Simulation summary

[PBEsol] orthorhombic tridymite (SiO2) in C2221, +2% uniaxial strain along [100]: V/N = 16 A^3/atom; vs measured: unstrained SiO2 (C2221): volume 15.08 Å³/atom (diffraction)
[EAM (force field)] AgPtCuAl5 in P4mm, +1.5% uniaxial strain along [001] (remark: doubtful: it relaxed to a cell whose proportions differ from the given one's by over 8%): V/N = 16 A^3/atom
[AM05] ScV2B6 in P6/mmm, No. 191, ordering with P6/mmm symmetry, 42% of pairs unlike: V/N = 8 A^3/atom
[PBEsol] Y2InGa2N5 in I4mm: V/N = 12 A^3/atom
[r2SCAN+D3(BJ)-ATM] Ti2V3Rh in R-3m, No. 166: V/N = 15 A^3/atom
[LDA] LiVPtZn in F-43m, No. 216: V/N = 13 A^3/atom
[r2SCAN] PbTe in P63/mmc, No. 194, [0001] axis strained uniaxially by -2%: V/N = 35 A^3/atom; vs measured: unstrained PbTe (Fm-3m): volume 33.90 Å³/atom (diffraction)
[SevenNet-0 (machine-learned potential)] KPbTa2O6 in Fm-3m, No. 225, [110] axis strained uniaxially by -1%: V/N = 13 A^3/atom
[PBEsol] Pb3SnS2Se2 in Pmm2, No. 25, [100] axis strained uniaxially by +1.5%: V/N = 27 A^3/atom
[HSE06] BaSi2 in P4332, +1.2% biaxial strain in the (001) plane: V/N = 26 A^3/atom; vs measured: unstrained BaSi2 (P-3m1): volume 25.20 Å³/atom (diffraction)
[HISS] Fe5Cd in Cmmm (remark: doubtful): V/N = 15 A^3/atom
[PBEsol] Y6PbGe3Si4 in P1, No. 1: V/N = 21 A^3/atom
[r2SCAN] Ca2HfTiO6 in P4/mbm, No. 127: V/N = 12 A^3/atom
[PBEsol] Sr2MgO2I2 in C2/m: V/N = 24 A^3/atom
[PBEsol] MoNi2Ag in P4/mmm, No. 123: V/N = 13 A^3/atom
[LAK] K2WCl4I2 in I4/mmm, No. 139: V/N = 31 A^3/atom